First-principles data

At the LDA level, Al₂Cu [I4₁/amd] shows a N(E) within ~0.2 eV of E_F of 0.331 states/eV per atom.
At the r2SCAN level, Ta2GaSe2 [R-3m] (+1.5% biaxial strain in the (0001) plane) shows a N(E) within ~0.2 eV of E_F of 0.436 states/eV per atom.
At the HSE06 level, LuSSeTe₂Y₃ [Pm] shows a N(E) within ~0.2 eV of E_F of 0.257 states/eV per atom.
According to PBEsol, Mo₆NbRu [P4/mmm] has a N(E) within ~0.2 eV of E_F of 0.875 states/eV per atom.
At the MS0 level, Ta2OsIr2NiZn2 [P-4m2] shows a N(E) within ~0.2 eV of E_F of 0.432 states/eV per atom.
At the WC level, Ti2Ta2AgCu5 [P4mm] shows a N(E) within ~0.2 eV of E_F of 0.718 states/eV per atom, a spin polarisation of the electronic states near the Fermi level of -1.25 % and a highest spin moment of any atom of 0.226 Bohr magnetons.
At the PBEsol level, Pd₂S₃ [R3̄] shows a N(E) within ~0.2 eV of E_F of 0.416 states/eV per atom.
According to mBEEF, NiPt₇ [Fm3̄m] (-3% uniaxial strain along [111], other dimensions held) (remark: doubtful: the cells may be in different spin or electronic states, so their differences needn't come from the stated change) has a N(E) within ~0.2 eV of E_F of 1.194 states/eV per atom, a spin polarisation of the electronic states near the Fermi level of -12.63 % and a highest spin moment of any atom of 1.268 Bohr magnetons.
At the MS-PBEl level, ReTa₈ [I4/mmm] shows a N(E) within ~0.2 eV of E_F of 1.040 states/eV per atom.
At the PBEsol level, Mn2NiGaN [P4/mmm] shows a N(E) within ~0.2 eV of E_F of 0.568 states/eV per atom, a spin polarisation of the electronic states near the Fermi level of -0.32 %, an arithmetic mean of the Voigt and Reuss shear moduli of 93.73 GPa, a Young's modulus (Voigt–Reuss–Hill average) of 246.2 GPa, an elastic stiffness constant C11 of 411.9 GPa and an elastic stiffness constant C12 of 178.8 GPa.
According to rMS-RPBEl, SrZn6 [P4/mmm] has a N(E) within ~0.2 eV of E_F of 0.500 states/eV per atom.
According to LDA, HfSn2S2Te2Se2 [C2/m] (on the lattice of TiSn2S2Te2Se2) has a N(E) within ~0.2 eV of E_F of 0.329 states/eV per atom.
According to PBEsol, Cu₂InY₂ [P4/mbm] (+2.4% uniaxial strain along [110], other dimensions held) has a N(E) within ~0.2 eV of E_F of 0.778 states/eV per atom, an energy relative to the unstrained structure of 4.240 meV/atom and a uniaxial tensile stress (negative in compression) of 2.749 GPa.
According to HISS, Co₂GaIr₂Mn₂Si [P4̄m2] (+0.75% biaxial strain in the (001) plane) has a N(E) within ~0.2 eV of E_F of 0.336 states/eV per atom, a spin polarisation of the electronic states near the Fermi level of -16.57 %, a highest spin moment of any atom of 4.050 Bohr magnetons, an energy relative to the unstrained structure of 1.139 meV/atom and a mean biaxial stress (tension positive) of 1.714 GPa.
At the HSE06 level, Co₄Cu [R3̄m] shows a N(E) within ~0.2 eV of E_F of 0.414 states/eV per atom, a spin polarisation of the electronic states near the Fermi level of -51.96 % and a highest spin moment of any atom of 2.052 Bohr magnetons.
At the PBEsol level, NbS [P6̄m2] shows a N(E) within ~0.2 eV of E_F of 0.596 states/eV per atom and an avg. Fermi velocity v_F of 5.853 10⁵ m/s.
At the WC level, Ni₂Ta [Cmmm] shows a N(E) within ~0.2 eV of E_F of 1.193 states/eV per atom.
According to r2SCAN, InPt₂ [Fm3̄m] (at 15 GPa) has a N(E) within ~0.2 eV of E_F of 0.252 states/eV per atom, an avg. Fermi velocity v_F of 10.77 10⁵ m/s and a H − H(P63/mmc) of 411.5 meV/atom.
At the MS-PBEl level, Nb₅NiPtTi [Pmm2] (+1.5% biaxial strain in the (100) plane) shows a N(E) within ~0.2 eV of E_F of 0.802 states/eV per atom.
At the N12 level, CaMg3La2Ir4 [C222] shows a N(E) within ~0.2 eV of E_F of 0.433 states/eV per atom.
At the r²SCAN+D3(BJ)-ATM level, CuPtRhTi [Pmmm] shows a N(E) within ~0.2 eV of E_F of 0.199 states/eV per atom and an avg. Fermi velocity v_F of 4.233 10⁵ m/s.
According to r²SCAN-L, Nb₃Ta₄W [P4/mmm] has a N(E) within ~0.2 eV of E_F of 1.293 states/eV per atom.
According to HSE06, MgZr₈ [P6/mmm] has a N(E) within ~0.2 eV of E_F of 0.705 states/eV per atom.
According to r2SCAN, PSr [P6₃/mmc] (started as NiAs type) has a N(E) within ~0.2 eV of E_F of 1.127 states/eV per atom, an avg. Fermi velocity v_F of 3.132 10⁵ m/s and an energy relative to the C2/m phase of 299.0 meV/atom.
At the LDA level, Zr2PdNiSi4 [Pm] shows a N(E) within ~0.2 eV of E_F of 0.560 states/eV per atom.
According to LAK, Li₂PtY₃ [P3̄m1] (on the lattice of Y3PtZn2) has a N(E) within ~0.2 eV of E_F of 0.558 states/eV per atom.
Experiment gives GeMn3 (P63/mmc) an ordered moment of 2.5 μB (for Mn, roughly, at 100 K, by neutron diffraction, on a powder). According to r2SCAN, GeMn₃ [Pm3̄m] has a N(E) within ~0.2 eV of E_F of 0.631 states/eV per atom, an avg. Fermi velocity v_F of 2.930 10⁵ m/s, a spin polarisation of the electronic states near the Fermi level of -44.40 % and a highest spin moment of any atom of 3.177 Bohr magnetons.
According to WC, Au₃CuLa₂Sn₄ [P4̄m2] has a N(E) within ~0.2 eV of E_F of 0.398 states/eV per atom.
At the PBEsol level, NaIn2LaP2 [P-3m1] (on the lattice of NaLi2LaP2) shows a N(E) within ~0.2 eV of E_F of 0.422 states/eV per atom.
According to r2SCAN, half-Heusler BiHoNi has a N(E) within ~0.2 eV of E_F of 2.603 states/eV per atom, an avg. Fermi velocity v_F of 0.745 10⁵ m/s, a spin polarisation of the electronic states near the Fermi level of -86.55 % and a highest spin moment of any atom of 3.684 Bohr magnetons.
According to PBEsol, IrRhSi2 [P21/m] (remark: doubtful: the average over energy may be far from the value at the Fermi level itself, and can even change the other way) has a N(E) within ~0.2 eV of E_F of 0.335 states/eV per atom.
At the PBEsol level, RhRu₃ [Pmm2] shows a N(E) within ~0.2 eV of E_F of 0.870 states/eV per atom and an avg. Fermi velocity v_F of 5.171 10⁵ m/s.